Compound	Symmetry	Case	Method	Remark	Result	experimental value
ordered NiGe$_{0.5}$Si$_{0.5}$	Pmn2$_{1}$	(010) biaxial strain, ε$_{∥}$ = +2%, ε$_{⊥}$ = 0	vdW-DF-C09	-	DOS within ~0.2 eV of E$_{F}$ 0.314 states/eV per atom; E$_{strain}$ 11.21 meV per atom; mean in-plane normal stress in the tension-positive convention 6.489 GPa	-
ReMoSe$_{4}$	P$\bar{6}$m2	at 2 gigapascals	optB88-vdW	-	cell volume per atom 20.6 A^3/atom	-
ordered Si$_{0.25}$Ge$_{0.75}$	P$\bar{4}$m2	(001) biaxial strain, ε$_{∥}$ = -3%, ε$_{⊥}$ = 0	revPBE	doubtful: it includes the strain energy of another functional's geometry	E$_{strain}$ 58.84 meV per atom	-
PbSnO$_{3}$ (lead metastannate)	Amm2	under biaxial strain of +2.25% in the (010) plane	DFT-LDA	-	calculated VBM–CBM gap 0.83 eV	unstrained PbSnO3 (Fd-3m): band gap 2.8 eV (powder, UV-vis diffuse reflectance)
ordered Hf$_{0.4}$Zr$_{0.6}$O$_{2}$	R$\bar{3}$m	uniaxially strained by -2% along [0001]	PET-MAD-S 1.6 (machine-learned potential)	-	cell volume per atom 10.8 A^3/atom	-
TiZr$_{2}$Pb$_{3}$O$_{9}$	Amm2	-	SevenNet-0 (machine-learned potential)	-	softest optical mode frequency at q = 0 (negative if unstable) -167.0 cm⁻¹	-
TiMnCl$_{6}$	-	sheet, in-plane strain: -1.2%, biaxial	GGA-PBEsol	-	magnetization M 0.62 Bohr magnetons per atom	-
Ti$_{2}$HfPb$_{3}$O$_{9}$	Pmm2	-	SevenNet-l3i5 (machine-learned potential)	-	bulk modulus B$_{0}$ 65 GPa	-
ZrNbSn$_{2}$O$_{6}$	P4/mmm	-	SevenNet-0 (machine-learned potential)	-	softest optical mode frequency at q = 0 (negative if unstable) -168.7 cm⁻¹	-
InS	R3m	on the lattice of InSe	PBE+D3(BJ)	-	bulk modulus B$_{0}$ 11 GPa	-
Ca2PH	P-6m2	at 6 GPa	DFT-LDA	-	reciprocal of the direction-averaged inverse hole effective mass 1.085 m_0	-
HgCdMgSe$_{3}$	P3m1	under biaxial strain of -0.8% in the (11$\bar{2}$0) plane	r²SCAN	-	lattice strain perpendicular to the (11$\bar{2}$0) planes 0.801 %	-
Ta3TiC4	Pmmm	-1.5% uniaxial strain along [010]	GGA-PBE	-	E$_{strain}$ 5.472 meV per atom; axial stress under uniaxial loading (tensile positive) -10.75 GPa	-
ordered Mg$_{0.6}$Cd$_{0.4}$O	Immm	(001) biaxial strain, ε$_{∥}$ = +3%, ε$_{⊥}$ = 0	GGA-PBE	-	electron effective mass m* 0.23 m_0	-
HgCdPBr	Pmm2	at 6 gigapascals	GGA-PBEsol	-	cell parameter a 4.392 Å; lattice constant b 4.448 Å; cell parameter along the c axis 5.210 Å; density 6.914 g/cm^3; mean nearest-neighbor separation 2.470 Å; smallest first-neighbour distance of cadmium 2.427 Å	-
HfRh3	Pm-3m	-	r²SCAN	-	cell parameter a 3.913 Å; density 13.51 g/cm^3; mean nearest-neighbor separation 2.767 Å	a = 3.916 Å (Cu3Au type)
In$_{2}$BP$_{2}$As	Imm2	-	PET-OMAD-S (machine-learned potential)	-	isotropic shear modulus μ (Hill approximation) 42.03 GPa; VRH Young's modulus 106.8 GPa; polycrystalline Poisson's ratio ν (Hill average) 0.271; Vickers hardness predicted by an empirical model 6.346 GPa; longitudinal sound speed in the polycrystalline material 5.159 km/s; transverse sound velocity v$_{t}$ of the polycrystalline aggregate 2.890 km/s	-
Ni$_{2}$Pt$_{2}$GeSi$_{3}$	Pm	(010) biaxial strain, ε$_{∥}$ = +2%, ε$_{⊥}$ = 0	PET-OMat-S (machine-learned potential)	-	E$_{strain}$ 11.33 meV per atom; mean in-plane normal stress in the tension-positive convention 6.045 GPa	-
ZrSi$_{3}$O$_{8}$	P2/m	-	r²SCAN	-	bulk modulus B$_{0}$ 280 GPa	-
tellurium-I	-	(0001) biaxial strain, ε$_{∥}$ = +3%, ε$_{⊥}$ = 0	PBE+D3(BJ)	-	softest optical mode frequency at q = 0 (negative if unstable) 79.08 cm⁻¹	-
γ-TaNO	-	under biaxial strain of -0.8% in the (001) plane	r²SCAN	doubtful	reciprocal of the direction-averaged inverse hole effective mass 1.073 m_0	-
HgCd$_{2}$S$_{2}$Se	P3m1	-	r²SCAN	without LO-TO splitting	highest phonon wavenumber at q = 0 (without LO–TO splitting) 282 cm⁻¹	-
ordered Sn$_{0.4}$Si$_{0.6}$	Cm	-	GFN1-xTB (tight binding)	-	softest optical mode frequency at q = 0 (negative if unstable) 14.39 cm⁻¹	-
TaScC$_{2}$	R$\bar{3}$m	under biaxial strain of +1.6% in the (0001) plane	r²SCAN	-	cell volume per atom 12.0 A^3/atom	-
rhombohedral Cd2HfTiO6	R3	+2% isotropic strain within the (0001) plane	RPBE	-	calculated minimum direct band gap 2.412 eV	-
VTiBa$_{2}$S$_{6}$	P$\bar{3}$m1	under biaxial strain of +1.5% in the (0001) plane	GGA-PBEsol	-	lattice strain perpendicular to the (0001) planes -0.497 %	-
WNbC	P3m1	-	GGA-PBEsol	-	density 12.29 g/cm^3; mean nearest-neighbor separation 2.132 Å; cell parameter a 3.078 Å; cell parameter along the c axis 4.755 Å; mean bond length between the Nb site and its 3 nearest neighbours 2.169 Å	-
NbTiGe$_{2}$Si$_{2}$	C2	-	LDA (VWN)	-	DOS within ~0.2 eV of E$_{F}$ 0.279 states/eV per atom	-
Pd$_{3}$Fe$_{2}$	I4/mmm	-	GGA-PBE	-	DOS within ~0.2 eV of E$_{F}$ 0.983 states/eV per atom; spin polarization around the Fermi energy -73.13 %; largest single-site spin moment (m$_{max}$) 3.158 Bohr magnetons	-
ordered Ge$_{0.1}$Si$_{0.9}$	I$\bar{4}$	under biaxial strain of -1.6% in the (001) plane	MACE-MPA-0 (machine-learned potential)	-	cell volume per atom 20.4 A^3/atom	-
2H-tungsten(IV) telluride	-	uniaxially strained by +1.5% along [1$\bar{1}$00]	HSE06@PBE	-	calculated VBM–CBM gap 1.14 eV	WTe2 (1T', 6-layer polytype): band gap 0.06 eV (quantum spin Hall monolayer on bilayer graphene/6H-SiC, ARPES)
RhHfGe	P$\bar{6}$2m	-	GGA-PBE	-	DOS within ~0.2 eV of E$_{F}$ 0.640 states/eV per atom	-